Simulation summary

## trigonal TiMo2CN2 (space group P3m1, No. 156)
r²SCAN results
density: 7.679 g/cm³
mean distance to the nearest neighbour: 2.151 Å
lattice constant a: 2.885 Å
lattice constant c: 8.395 Å
mean distance from the Mo site to its 6 nearest neighbours: 2.160 Å

## CaMgC4 (space group Cmmm)
LDA results
remark: doubtful: it includes the strain energy of another functional's geometry
energy of formation: 0.34 eV/atom

## orthorhombic CaCuIn2 intermetallic (space group Cmcm, No. 63), at 2 GPa
vdW-DF-cx results
volume: 21.2 Å³/atom
expt.: CaCuIn2 (Cmcm) at ambient pressure: volume 22.09 Å³/atom (diffraction)

## Li3TaSe2Te2 (space group Cmm2)
r²SCAN results
lattice constant a: 8.789 Å
lattice constant b: 9.458 Å
lattice constant c: 6.446 Å
density: 3.812 g/cm³
mean distance to the nearest neighbour: 2.530 Å
shortest distance from Li to its first shell of neighbours: 2.594 Å

## BaVNiSb2 (space group I-4m2)
AM05 results
net moment: 0.22 μB/atom

## hexagonal yttrium silver aluminum germanide Y3AgAl3Ge2 (space group P-62m, No. 189)
PET-MAD-S 1.6 (machine-learned potential) results
shear modulus (Hill average): 43.24 GPa
Young's modulus (Hill average): 109.4 GPa
elastic constant C11: 119.5 GPa
elastic constant C12: 58.11 GPa
elastic constant C13: 49.51 GPa
elastic constant C33: 146.9 GPa

## orthorhombic strontium magnesium oxide SrMg3O4 (space group Cmmm, No. 65)
vdW-DF-cx results
energy of formation: -2.76 eV/atom

## tetragonal calcium silver silicide CaAg2Si2 (space group I4/mmm, No. 139)
PBEsol+SOC results
density of states within about 0.2 eV of the Fermi level: 0.279 states/eV per atom

## orthorhombic Sc3Ir3Co3Al2In (space group Imm2, No. 44)
r2SCAN+rVV10 results
volume: 14.5 Å³/atom

## orthorhombic SeO2 (space group Pmc21, No. 26), +1% uniaxial strain along [010]
HSE06+D3 results
volume: 14.9 Å³/atom
expt.: unstrained SeO2 (P42/mbc): volume 14.75 Å³/atom (286 K, diffraction)

## tetragonal Rb2K2Na4Se3S (space group I4mm, No. 107)
SevenNet-0 (machine-learned potential) results
transverse speed of sound in a polycrystal: 1.779 km/s
elastic Debye temperature: 189.6 K

## HfSnO4 (space group I-4m2), +1.6% biaxial strain in the (110) plane
PET-OMAD-S (machine-learned potential) results
energy relative to the unstrained cell: 3.881 meV/atom
mean in-plane stress, positive in tension: 2.772 GPa